Calculated properties

formula	space group	system	theory	remark	result	experiment
ScAlN2	P-4m2	-	DFT-PBEsol	-	max. Γ phonon freq. (computed cell) 660.9 cm⁻¹; mixing energy relative to AlN and ScN in the F-43m structure 100.8 meV atom⁻¹	-
niobium monocarbide	P63/mmc	-	PET-MAD-S 1.6 (machine-learned potential)	-	atomic volume 13.1 Å^3/atom	NbC (Fm-3m): volume 11.16 Å³/atom (diffraction)
MgZnO2	P4/mmm	(110) surface, 8.5 Å film	HSE03	-	electron affinity 2.75 eV	-
Sc4AlInN6	Cmmm	-	DFT-PBE	-	Voigt–Reuss–Hill shear modulus 137.0 GPa; VRH Young's modulus 332.5 GPa; max. Γ phonon freq. (computed cell) 602.6 cm⁻¹	-
Si3Ge2Sn	P3m1	-	PET-OMAD-S (machine-learned potential)	-	lowest Γ-point phonon frequency excluding acoustic modes (imaginary reported as negative) 46.76 cm⁻¹	-
fluorite-type PtGa2	Fm-3m	lead at the platinum position, 1 in 8	r2SCAN+rVV10	-	mean density of states in a window of roughly ±0.4 eV centred on E_F 0.351 states/eV per atom	-
Ga5AlP6	P3m1	neutral gallium vacancy (site 4 of 5), 36-atom cell	PBE+D3(BJ)	-	calculated widest DOS gap near the Fermi level E_F 1.079 eV; calculated gap between the highest occupied and lowest unoccupied levels 0.000 eV	-
SnGe	R-3m	(0001) surface, 14.4 Å film, hydrogen-capped	DFT (LDA)	-	E_vac − E_VBM 4.35 eV	-
polar orthorhombic zirconium dioxide	-	neutral zirconium vacancy, 24-atom cell	DFT-r2SCAN	-	total magnetization of the cell 4 μ_B; largest atomic spin magnetic moment 0.880 μ_B	-
BiSbSeTe2	R3m	ultrathin sheet, 2 layers	DFT-HSE06	doubtful	E_vac − E_VBM 5.24 eV	-
B3PN2	-	sheet	DFT (LDA)	-	E_vac − E_VBM 4.85 eV	-
IrMn	P4/mmm	(110) surface, 3.7 Å film	DFT-PBE	-	work function 4.97 eV	-
rock-salt rubidium chloride	-	(001) surface plane, 16.3 Å film	HSE06@PBE	-	E_vac − E_VBM 7.06 eV	-
SiGe	R3m	neutral germanium vacancy (next to 4 Si), 32-atom cell, Ge-rich	SevenNet-0 (machine-learned potential)	-	formation energy E_f 2.34 eV	-
CuPt-ordered GaAlAs2	R3m	(11-20) surface, 6.0 Å film	DFT-PBE	-	calculated bandgap energy 0.24 eV	-
Sr2TiMnO6	I4/m	neutral antisite manganese on the titanium sublattice, 40-atom cell	DFT (LDA)	-	total magnetization of the cell 15 μ_B; largest atomic spin magnetic moment 2.276 μ_B	-